Computed values

| Formula | Symmetry | Case | Theory | Remark | Result | measured |
|---|---|---|---|---|---|---|
| AgAl7 | Pmmm | - | HSE06 | - | density of states within about 0.2 eV of the Fermi level 0.336 states/eV per atom | - |
| LaNiAs | I41md | on the lattice of LaPtAs | rev-vdW-DF2 | - | density of states within about 0.2 eV of the Fermi level 0.587 states/eV per atom | - |
| MgSc2GeO6 | P-3m1 | -0.8% biaxial strain in the (0001) plane | rigid-ion Morse (force field) | without LO-TO splitting | top optical phonon 930 cm⁻¹ | - |
| Ta2NbVS8 | Pmm2 | - | HISS | - | theoretical band gap 0.0 eV | - |
| In2Al5As4Sb3 | R3m | - | HSE06 | - | mean electron mass 0.09 electron masses | - |
| BaSrRuCdO6 | Cm | - | PBEsol+SOC | doubtful: it includes the strain energy of another functional's geometry | energy of mixing from Sr2RuCdO6 and Ba2RuCdO6 in the C2/m structure 4.771 meV/atom | - |
| Ag2HgCl2Br2 | C2 | +2.25% shear strain between [001] and [010] | GW (G₀W₀@r²SCAN) | - | theoretical band gap 3.0 eV | - |
| RbRhTe2 | R-3m | on the lattice of KRhTe2 | HSE06 | - | theoretical smallest direct gap 1.268 eV | - |
| BaSrO2 | Pbcm | 2 + 2 superlattice | HSEsol | - | theoretical band gap 4.0 eV | - |
| MgCrO4 | Cmcm | - | r²SCAN | - | shear modulus (Hill average) 48.08 GPa; Young's modulus (Hill average) 118.3 GPa; Poisson's ratio (Hill average) 0.230; longitudinal speed of sound in a polycrystal 6.528 km/s; transverse speed of sound in a polycrystal 3.865 km/s | - |
| Cs2TeCl4IBr | I4mm | - | mBEEF | - | theoretical band gap 2.3 eV | - |
| rhombohedral Bi2Se3 | R-3m | -4.5% uniaxial strain along [0001] | PET-OMAD-S+D3(BJ) (machine-learned potential) | - | volume 26 Å³ per atom | unstrained Bi2Se3 (R-3m): volume = 28.38 Å³/atom (diffraction) |
| YPd2Al | P63/mmc | +3.38% shear strain between [11-20] and [1-100] | r²SCAN | without LO-TO splitting | top optical phonon 300 cm⁻¹ | - |
| SrCa3S4 | P4/mmm | +0.75% uniaxial strain along [110] | vdW-DF2 | - | volume 26 Å³ per atom | - |
| CdSiF6 | R-3 | - | HSE06 | doubtful: it includes the strain energy of another functional's geometry | energy of formation -3.0 eV per atom | - |
| Ti3InZn2 | P4/mmm | - | rSCAN | - | density of states within about 0.2 eV of the Fermi level 1.009 states/eV per atom | - |